Simulation summary

With PBEsol, we obtain for Ni3Ag3Sn2 [Pm] a formation energy of -0.01 eV per atom.
With optB88-vdW, we obtain for 3R-tantalum disulphide [No. 160] a density of states at the Fermi level of 0.800 states/eV per atom and a mean Fermi velocity of 2.687 10⁵ m/s.
With PBE, we obtain for Ta3SiC4 [No. 215] a volume of 13.2 Å³ per atom.
Calculations on hexagonal WC [P-6m2] with r2SCAN yield a bulk modulus of 399 GPa. Measurements on it find a bulk modulus of 384 GPa (multi-anvil XRD equation of state).
With PBE+D3, we obtain for magnesium metagermanate [No. 155] (remark: doubtful: it includes the strain energy of another functional's geometry) a formation energy of -2.05 eV per atom. In the lab, MgGeO3 (phase not stated) shows a formation enthalpy of -1208.3 kJ/mol (298 K).
With PBEsol, we obtain for CuCdO2 [No. 115] a volume of 11.7 Å³ per atom.
Calculations on Al6GaAs5Sb2 [No. 160] with PET-MAD-S 1.6 (machine-learned potential) yield a volume of 24.7 Å³ per atom.
Calculations on FePtNi2 [Pmmm] with LDA yield a net magnetic moment of 1.02 μB per atom.
With MACE-MPA-0 (machine-learned potential), we obtain for Co8RhRu [No. 156] a volume of 11.7 Å³ per atom.
With PBEsol, we obtain for InSc2YN4 [No. 47] (remark: doubtful) a hole mass (harmonic mean over directions) of 0.569 m_e.
Calculations on Pb8S2Se3Te3 [No. 25] (uniaxial [001] strain of +2%, laterally clamped) with HSE06@PBE yield a calculated band gap of 0.91 eV.
With LAK, we obtain for ZrGeSi4N8 [No. 160] a calculated band gap of 2.11 eV.
With PBE+D3(BJ), we obtain for Sn2TiSe6 [No. 12] (under uniaxial strain of -0.5% in the [010] direction) a calculated band gap of 0.00 eV.
Calculations on Zn4CdTe5 [No. 119] ((001)-plane biaxial strain: +1%) with MACE-MPA-0 (machine-learned potential) yield a volume of 31.4 Å³ per atom.
Calculations on dicopper oxide [No. 224] ((111)-plane biaxial strain: +1.2%) with HSEsol yield a calculated band gap of 2.02 eV. Experiment gives unstrained Cu2O (Pn-3m) a band gap of 2.1 eV (direct).
With PET-MAD-S 1.6 (machine-learned potential), we obtain for ZrSi3Ge4 [No. 8] a formation energy of 0.01 eV per atom.
With HSEsol, we obtain for MoW3S4Se4 [No. 156] ((0001)-plane biaxial strain: -3%) a calculated smallest direct gap of 1.929 eV.
Calculations on CuPt-ordered InGaP2 [R3m] with HSE06 yield a calculated band gap of 1.34 eV. Experimentally, it has a band gap of 1.85 eV (CuPt-ordered, 298 K, ordered alloy, smallest gap observed).
With PBE, we obtain for Ru5GeSi4 [No. 166] (+3.6% [1-100]/[11-20] shear strain) a calculated band gap of 0.00 eV.
Calculations on Mo2As2O [R-3m] (-1.5% uniaxial strain along [0001]) with r2SCAN yield a lattice constant a of 4.250 Å, a lattice constant c of 18.90 Å, a density of 6.026 g/cm³, a mean distance to the nearest neighbour of 2.113 Å, a shortest distance from O to its first shell of neighbours of 1.884 Å and a longest distance from O to its first shell of neighbours of 1.884 Å.
With LAK, we obtain for Li2PbSi [P63/mmc] (at 1 GPa) (remark: doubtful) a density of states within about 0.2 eV of the Fermi level of 0.351 states/eV per atom.
Calculations on strontium aluminum tantalate [No. 123] with SevenNet-l3i5 (machine-learned potential) yield a volume of 12.4 Å³ per atom.
With PBE, we obtain for delta-HAlO2 [No. 31] (external pressure of 5 GPa) a volume of 7.0 Å³ per atom. In the lab, HAlO2 (Pmn21) at ambient pressure shows a volume of 7.05 Å³/atom (diffraction).
With PBE, we obtain for Ti4GeSi7 [C2] (-1.2% uniaxial strain along [001]) a lattice constant a of 4.856 Å, a lattice constant b of 8.309 Å, a lattice constant c of 8.502 Å, a density of 4.460 g/cm³, a mean distance to the nearest neighbour of 2.526 Å and a shortest distance from Ge to its first shell of neighbours of 2.567 Å.
Calculations on CuCoTi2 [No. 123] (under uniaxial strain of +2% in the [100] direction) with EAM (force field) yield a volume of 14.5 Å³ per atom.
With PBEsol, we obtain for HfZr2SnS8 [I-4] a hole mass (harmonic mean over directions) of 0.527 m_e.
With PBE, we obtain for In2AsSb [No. 115] (remark: without LO-TO splitting) a highest zone-center phonon frequency of 186 cm⁻¹.
With PBEsol, we obtain for AlGa4P2As3 [No. 160] a calculated smallest direct gap of 0.918 eV.
With HSE06+D4, we obtain for a sheet of BiInS3 a calculated smallest direct gap of 2.477 eV.
With PET-MAD-S 1.6 (machine-learned potential), we obtain for gallium(III) antimonide [No. 119] (under uniaxial strain of -1.5% in the [110] direction) a volume of 23.3 Å³ per atom.
Calculations on LaYSi2O7 [No. 5] with MACE-MPA-0 (machine-learned potential) yield a formation energy of -3.38 eV per atom.
Calculations on Al3NiPtIr [No. 99] with PET-OMat-S (machine-learned potential) yield a lowest optical phonon at the zone centre (negative if imaginary) of 63.69 cm⁻¹.